{"compound": "orthorhombic Ca₃SrGe₂O₈", "space_group": "Amm2, orthorhombic", "method": "rigid-ion Morse (force field)", "volume [Å³/atom]": 12.1}
{"compound": "triclinic Mg₄Ga₃InZn₈", "space_group": "P1̄, triclinic", "method": "r²SCAN", "volume [Å³/atom]": 17.2}
{"compound": "tetragonal Na₂KCsSe₂", "space_group": "P4mm, tetragonal", "method": "HSE", "volume [Å³/atom]": 31.8}
{"compound": "monoclinic Al₃InPSb₃", "space_group": "Pm, monoclinic", "method": "r²SCAN", "volume [Å³/atom]": 28.4}
{"compound": "Sc2Te3", "space_group": "R-3c", "method": "GGA-PBEsol", "volume [Å³/atom]": 29.1, "lab value": "Sc2Te3 (Fddd): volume = 29.41 Å³/atom (298 K, diffraction)"}
{"compound": "tetragonal AuMgBa₂", "space_group": "P4/mmm, tetragonal", "method": "r²SCAN", "volume [Å³/atom]": 36.5}
{"compound": "rhombohedral Cu₃Fr₃Sb₂", "space_group": "R3̄m, rhombohedral", "method": "GGA-PBEsol", "volume [Å³/atom]": 34.5}
{"compound": "orthorhombic Pd₂CaSrO₆", "space_group": "Amm2, orthorhombic", "method": "r²SCAN", "volume [Å³/atom]": 11.8}
{"compound": "monoclinic Ga₄Al₂Te₃S₃", "space_group": "Cm, monoclinic", "method": "DFT-LDA", "volume [Å³/atom]": 24.3}
{"compound": "tetragonal WCr₃Ag₂Sc₂O₁₆", "space_group": "P4̄m2, tetragonal", "method": "r²SCAN", "volume [Å³/atom]": 12.8}
{"compound": "triclinic TiZnO₃", "space_group": "P1̄, triclinic", "method": "HSE", "volume [Å³/atom]": 14.3}
{"compound": "orthorhombic Co₅WTa₂", "space_group": "Pmmm, orthorhombic", "method": "MS-B86bl", "volume [Å³/atom]": 12.5}
{"compound": "Zn3Se2Te", "space_group": "P31m", "method": "r²SCAN", "volume [Å³/atom]": 24.6}
{"compound": "TaNbNi2Al4", "space_group": "Cm", "method": "r²SCAN", "volume [Å³/atom]": 14.5}
{"compound": "Hf3ZrTi2Ag6", "space_group": "Cmm2", "method": "GGA-PBEsol", "volume [Å³/atom]": 18.1}
{"compound": "tetragonal RhLaBN", "space_group": "P4/nmm, tetragonal", "method": "PET-OMAD-S (machine-learned potential)", "volume [Å³/atom]": 13.8}
{"compound": "tetragonal In₈Cu₂AuAg", "space_group": "I4/mmm, tetragonal", "method": "r²SCAN", "volume [Å³/atom]": 22.3}
{"compound": "Zr4ZnInC2", "space_group": "P-6m2", "method": "r²SCAN", "volume [Å³/atom]": 17.7}
{"compound": "Rb2CdCl2Br2", "space_group": "I4/mmm", "method": "r²SCAN", "volume [Å³/atom]": 33.4}
{"compound": "Ti5Ru6Al", "space_group": "Immm", "method": "GGA-PBEsol", "volume [Å³/atom]": 14.0}
{"compound": "hexagonal W₂Ta", "space_group": "P6₃/mmc, hexagonal", "method": "HISS", "volume [Å³/atom]": 17.2}
{"compound": "monoclinic Ni₂PtPdSi₄", "space_group": "Pm, monoclinic", "method": "HSE", "volume [Å³/atom]": 13.3}
{"compound": "Mg3ZnSe4", "space_group": "I-42m", "method": "AM05", "volume [Å³/atom]": 26.2}
{"compound": "rhombohedral Ga₃In₂AlPAs₅", "space_group": "R3, rhombohedral", "method": "rSCAN", "volume [Å³/atom]": 24.2}